Calculated properties

Formula  Space group  System  Method  Formation energy from the elements [eV per atom]  measured
HfZrCu  I4mm  -  r²SCAN  -0.1  -
LiYS2  P3m1  -  r²SCAN  -2.1  -
AgCu2S2  P-421m  -  r²SCAN  -0.2  -
YTe2S  Cmcm  -  r2SCAN+rVV10  -1.3  -
Nb2Pd  Fmmm  -  PBEsol  -0.2  -
Y2CH2  P-3m1  -  HSE06+D3  -0.7  -
brucite (Mg(OH)2)  -  -  rev-vdW-DF2  -1.8  formation enthalpy -924.3 kJ/mol, or -1.916 eV per atom (at 298 K)
TaNb4Te4  P-1  -  r²SCAN  -0.4  -
BaAg3Sb2  P6/mmm  -  r²SCAN  -0.2  -
Rb2PtO  P4/mmm  -  HSE06  -0.6  -
Rh2SiP2  P63/mmc  -  r²SCAN  -0.4  -
ThRu  Cmcm  -  r²SCAN  -0.5  formation enthalpy -121.8 kJ/mol (orthorhombic, 298 K)
AcTc2Si2  I4/mmm  -  PBE  -0.5  -
Na3(BF4)F2  P2_1/m  -  r2SCAN+rVV10  -3.1  -
LiSrAuSnP  P4/nmm  -  r²SCAN  -0.8  -
NaPdSn  Pnma  -  r²SCAN  -0.4  -
CoP3 skutterudite  -  -  HSE06  -0.5  formation enthalpy -204.7 kJ/mol, or -0.5304 eV/atom (298 K, relative to white phosphorus)
BaSnF5  I4/mmm  -  r²SCAN  -3.3  -
RbNa4SnSb  R3m  -  r²SCAN  -0.3  -
Sr4SiAs4  P-43m  no spin  r2SCAN+rVV10  -1.1  -
Na2AuP  Cmcm  -  optB86b-vdW  -0.5  -
Li2Sb  Cmcm  -  r2SCAN+rVV10  -0.6  -
BaRhH3  Pm-3m  -  r²SCAN  -0.5  -
KSbO2  C2/c  -  r²SCAN  -1.7  -